- Ca2Ge (dicalcium germanide) [#225]: DFT-r2SCAN volume 30.7 Å³/atom [experiment: Ca2Ge (P63mc): volume 31.39 Å³/atom (diffraction)]
- La7ScNb24O72 [#1]: DFT-r2SCAN volume 14.0 Å³/atom
- ScPtSn [#190]: DFT-r2SCAN volume 19.4 Å³/atom [experiment: volume 19.13 Å³/atom (diffraction)]
- Ca7MnRu16O48 [#162]: DFT-r2SCAN volume 12.4 Å³/atom
- Li16Tl15Zn16CrS32 [P1]: DFT-r2SCAN volume 20.9 Å³/atom
- SrZnOSe [#186]: DFT-r2SCAN volume 20.7 Å³/atom
- Sr7CaMn4Sb4O24 [#82]: DFT-HSE06 volume 12.3 Å³/atom
- SrBe(AsO4)F [#9]: r2SCAN+rVV10 volume 12.2 Å³/atom
- SrMn3(PO4)3 [#74]: r2SCAN+U volume 12.5 Å³/atom [experiment: volume 12.40 Å³/atom (296 K, diffraction)]
- WMo3 [#225]: DFT (LDA) volume 15.2 Å³/atom
- Mg2Sn3O8 [#186]: DFT-r2SCAN volume 12.1 Å³/atom
- SrSi2O5 [Cmce]: DFT-r2SCAN volume 10.2 Å³/atom
- Fe3In3Si2 [P-1]: DFT-r2SCAN volume 16.3 Å³/atom
- Zr3SnN2 [#194]: DFT-r2SCAN volume 15.4 Å³/atom
- Na2Al2Si3O10·3H2O [#9]: DFT-r2SCAN volume 11.1 Å³/atom
- olivine-type Mg2SiSe4: DFT-r2SCAN volume 23.4 Å³/atom